Calculated properties

Formula, Space group, Case, Theory, Remark, Result, observed
HfSn3Se6S2, -, "sheet, -0.75% biaxial strain in its plane", PBE, -, electron affinity 5.59 eV, -
monoclinic Bi2CuAgNi4, "Pm, no. 6", -, PW91, -, calculated Eg 0.00 eV, -
trigonal SnSi3C4, "P3m1, no. 156", +1.5% biaxial strain parallel to (0001), GW (G0W0@PBE), -, calculated Eg 1.90 eV, -
Mg4Zn3O7, R3m, -, rigid-ion Morse (force field), -, volume 9.3 Å³/atom, -
trigonal In3AsSb2, "P3m1, no. 156", -, PBEsol, -, volume 32.5 Å³/atom, -
tetragonal VZrSr2O6, "P4/mmm, no. 123", "+4.5% biaxial strain parallel to (001), zero out-of-plane strain", PBE, -, average nearest-neighbor distance ⟨dNN⟩ 2.202 Å; smallest first-neighbour distance of strontium 2.917 Å; d_max from Sr to its first coordination shell 2.962 Å, -
In, R-3m, -, PBEsol, -, average DOS within approximately ±0.4 eV of the Fermi level 0.428 states/eV per atom, -
SrFe2ZrO6, R32, -, PBEsol, -, a-axis lattice constant 5.362 Å; c 12.78 Å; calculated density 6.050 g/cc; average nearest-neighbor distance ⟨dNN⟩ 1.985 Å, -
BaSr2Zn3O6, C2, -, LDA, -, E_f -2.36 eV/atom, -
L12 Zn3Ti, -, -, SevenNet-l3i5 (machine-learned potential), -, "polycrystalline longitudinal elastic wave velocity vl 4.720 km s⁻¹; speed of sound (shear waves, polycrystal) 2.330 km s⁻¹; ΘD (elastic) 314.9 K", -
hexagonal ZnS, "P6_3mc, no. 186", +0.8% biaxial strain parallel to (0001), PBEsol, -, strain energy 0.935 meV/atom; average in-plane stress (σxx + σyy)/2 (tensile > 0) 1.252 GPa, -
Ge4SSe3, Pm, -, rev-vdW-DF2, -, calculated smallest direct gap 1.013 eV, -
hexagonal Co6WTa, "P-6m2, no. 187", -0.75% biaxial strain parallel to (0001), LDA, -, volume 11.0 Å³/atom, -
TiMoGe2, P-6m2, +0.8% biaxial strain in the (0001) plane, LDA, -, average DOS within approximately ±0.2 eV of the Fermi level 0.595 states/eV per atom; average vF 3.615 10⁵ m/s; strain energy 1.120 meV/atom; average in-plane stress (σxx + σyy)/2 (tensile > 0) 1.332 GPa, -
Ga6Al2TeSe7, P3m1, +1% biaxial strain in the (10-10) plane, HSE06@PBE, -, calculated smallest direct gap 1.227 eV, -
rhombohedral AlInNSb, "R3m, no. 160", -2% biaxial strain parallel to (0001), LDA, doubtful, average vF 4.385 10⁵ m/s; strain energy 6.400 meV/atom, -
trigonal Li3CsS2, "P-3m1, no. 164", +1% biaxial strain parallel to (0001), PW91, -, calculated smallest direct gap 2.852 eV, -
cristobalite-type BPO4, I-4, -, PBEsol, doubtful, direction-averaged hole mass mh (harmonic mean) 3.722 mₑ, -
cubic perovskite SnPbO3, -, at 6 gigapascals, PBE, -, volume 13.4 Å³/atom, SnPbO3 (Fd-3m) at ambient pressure: volume 15.39 Å³/atom (diffraction)
Hf5CN4, R-3m, "+3% biaxial strain in the (0001) plane, other dimensions held", PBEsol, -, average DOS within approximately ±0.2 eV of the Fermi level 0.307 states/eV per atom; average in-plane stress (σxx + σyy)/2 (tensile > 0) 17.46 GPa, -
Zr2PtNiSi4, Pm, -, revPBE, doubtful: it includes the strain energy of another functional's geometry, E_f -0.64 eV/atom, -
tetragonal FeTe, -, -, r²SCAN+rVV10, doubtful, ν (Hill average) 0.270, -
alpha-Sn, -, -, r²SCAN, -, "ν (Hill average) 0.260; empirical Vickers hardness estimate 3.805 GPa; polycrystalline longitudinal elastic wave velocity vl 3.735 km s⁻¹; speed of sound (shear waves, polycrystal) 2.126 km s⁻¹; ΘD (elastic) 214.4 K", "Debye temperature 210 K (gray, calorimetric, low-temperature limit); Sn (I41/amd): Poisson's ratio 0.36, Vickers hardness 7.2 kgf/mm² (polycrystal, 99.8% Sn, cast), transverse speed of sound 1670 m/s (298 K, rolled); Sn (phase not stated): longitudinal speed of sound 3.32 km/s (bulk (plate) velocity)"
orthorhombic Ti2AgYO6, "Pmn2_1, no. 31", -, SevenNet-0 (machine-learned potential), -, "Hill shear modulus 49.22 GPa; Hill-averaged Young's modulus 132.2 GPa; ν (Hill average) 0.343; polycrystalline longitudinal elastic wave velocity vl 6.072 km s⁻¹; speed of sound (shear waves, polycrystal) 2.969 km s⁻¹; ΘD (elastic) 439.2 K", -